First-principles data

* ZnGeN₂ [#166]: PET-MAD-S 1.6+D3(BJ) (machine-learned potential) G_VRH 111.2 GPa, VRH-averaged elastic modulus E 286.4 GPa, elastic modulus C11 459.9 GPa, elastic modulus C12 153.4 GPa, elastic modulus C13 90.70 GPa, elastic modulus C33 445.4 GPa
* CuAlSe2 [R-3m]: r²SCAN G_VRH 19.44 GPa, VRH-averaged elastic modulus E 53.17 GPa, elastic modulus C11 98.51 GPa, elastic modulus C12 29.10 GPa, elastic modulus C13 36.22 GPa
* calcite CaCO₃ [#167], +3% uniaxial deformation along [0001], cell otherwise fixed: GGA-PBEsol (remark: doubtful) average electron effective mass 1.70 m₀
* rock-salt NaBr, under biaxial strain of -1.5% in the (110) plane, other dimensions fixed: DFT-LDA computed Eg 3.90 eV; vs observed: unstrained NaBr (rock-salt, Fm-3m): band gap = 7.5 eV (approximate)
* VNb₂CN₂ [#139]: DFT-LDA (remark: doubtful: it includes the strain energy of another functional's geometry) heat of formation -1.26 eV per atom
* fluorite-type SrCl₂, at 0.5 GPa: GGA-PBEsol mean atomic volume 27.2 Å³/atom; vs observed: SrCl2 (Fm-3m) at ambient pressure: volume = 28.30 Å³/atom (diffraction)
* Na₂PtH₄ [#139], (001) in-plane biaxial strain of +1%: GGA-PBEsol relative change in the (001) interplanar spacing -0.536 %
* AlBP₂ [#115]: GGA-PBEsol volumetric mass density 2.636 g/cm^3, average nearest-neighbor distance ⟨dNN⟩ 2.110 Å, average distance between B and its 4 nearest neighbours 2.043 Å, average distance between Al and its 4 nearest neighbours 2.313 Å
* beta-Li3N [P63/mmc]: GGA-PBEsol Debye temperature from elastic wave velocities 853.8 K; vs observed: Li3N (alpha, hexagonal, P6/mmm): Debye temperature = 670 K (single crystal, calorimetric, heat-pulse relaxation calorimetry)
* wurtzite CdS [P63mc]: GGA-PBE mean atomic volume 26.0 Å³/atom; vs observed: volume = 25.12 Å³/atom (diffraction)
* ZrNbMoC₂ [#160]: r²SCAN frequency of the lowest Γ-point optical mode (negative values denote imaginary frequencies) 125.8 cm-1
* L21 HfPd₂Al: TPSS density of states within about 0.2 eV of the Fermi energy 0.586 states/eV per atom, average vF 4.665 10⁵ m/s
* β-SiC: RPBE E − E(P63mc, form 1) 0.31 meV/atom
* rock-salt BaSe [#225], at 6 GPa: GW (G0W0 from PBE) computed direct band gap 2.890 eV; vs observed: BaSe (NaCl structure, Fm-3m) at ambient pressure: smallest direct gap = 3.66 eV (2 K, at X)
* TiTaAl2 [P4/mmm]: GGA-PBEsol bulk modulus 142 GPa
* Be [#194]: GGA-PBEsol volumetric mass density 1.905 g/cm^3, average nearest-neighbor distance ⟨dNN⟩ 2.208 Å, lattice constant a 2.255 Å, c lattice constant 3.567 Å, average of the 12 shortest interatomic distances from the Be site 2.232 Å; vs observed: density = 1850 kg/m³, or 1.85 g/cm³ (at STP), a = 2.286, c = 3.583 Å (hcp, 291 K)